compound & space group & case & method & remark & theoretical bandgap energy [eV] & expt. \\
\hline
orthorhombic C$_{2}$H$_{6}$Cl$_{5}$SeTa & Cmc2$_{1}$ & - & HSE06+D3 & - & 3.32 & - \\
hexagonal VS & P6$_{3}$mc & up-up-down-down antiferromagnetic order & DFT (PBEsol) & - & 0.00 & - \\
Hg3PbTe4 & Pm-3m & - & HSE06 hybrid DFT & - & 0.00 & - \\
orthorhombic Ag$_{5}$Al$_{4}$ & Immm & under biaxial strain of -2.4% in the (010) plane & rMS-RPBEl & - & 0.00 & - \\
monoclinic FeCoMn$_{4}$ & P2$_{1}$/m & - & PBEsol+DMFT & - & 0.00 & - \\
tetragonal Cs$_{2}$AuH$_{5}$ & I4mm & - & HSE03 & - & 2.13 & - \\
tetragonal Zr$_{5}$NiZn$_{4}$ & P4/mmm & - & TASK & - & 0.00 & - \\
trigonal Ga$_{6}$N$_{2}$P$_{3}$As & P3m1 & - & DFT-LDA & - & 0.00 & - \\
orthorhombic SrYMg$_{4}$Pt$_{2}$ & Amm2 & +1% uniaxial deformation along [100] & r2SCAN meta-GGA & - & 0.00 & - \\
trigonal ScCsSe$_{2}$O$_{8}$ & P$\bar{3}$m1 & - & r2SCAN meta-GGA & - & 4.43 & - \\
monoclinic Au$_{8}$Zn$_{2}$Mg & C2/m & - & DFT-LDA & - & 0.00 & - \\
orthorhombic LiCoN & Pmn2$_{1}$ & under biaxial strain of +1.5% in the (010) plane & r2SCAN meta-GGA & - & 0.00 & - \\
PtS2 & R-3m & at 6 GPa & rev-vdW-DF2 & - & 0.69 & PtS2 (P-3m1) at ambient pressure: band gap 0.95 eV \\
Pb2SeBr2 & R-3m & -3.6% uniaxial strain along [1-100] & DFT-LDA & - & 1.23 & - \\
rhombohedral Ag$_{2}$AuSn$_{4}$ & R$\bar{3}$m & external pressure of 2.5 GPa & r2SCAN meta-GGA & - & 0.00 & - \\
monoclinic Rb$_{2}$AsSnH & P2$_{1}$/m & - & SG4 & - & 0.44 & - \\
tetragonal CClN & I4mm & external pressure of 1.5 GPa & r²SCANh & - & 6.34 & - \\
InTlF6 & R-3 & - & B1WC & - & 4.29 & - \\
orthorhombic LaLu$_{2}$TaO$_{7}$ & Cmcm & - & r2SCAN meta-GGA & - & 3.96 & - \\
cubic Sn$_{3}$PbTe$_{4}$ & Pm$\bar{3}$m & - & r2SCAN meta-GGA & - & 0.16 & - \\
Y3GaO6 & Cmc21 & +0.8% uniaxial strain along [100] & DFT (PBEsol) & - & 3.67 & unstrained Y3GaO6 (Cmc21): band gap 5.49 eV (powder, UV-visible absorption) \\
orthorhombic MnNi$_{5}$Ga$_{6}$ & Immm & - & HSE03 & not the ground state & 0.00 & - \\
hexagonal Ba$_{3}$As$_{2}$Sb & P$\bar{6}$2m & under biaxial strain of -2.4% in the (10$\bar{1}$0) plane & GW (G0W0 from r²SCAN) & - & 1.06 & - \\
Ca2LaAg2In7 & R-3m & - & DFT (PBEsol) & - & 0.00 & - \\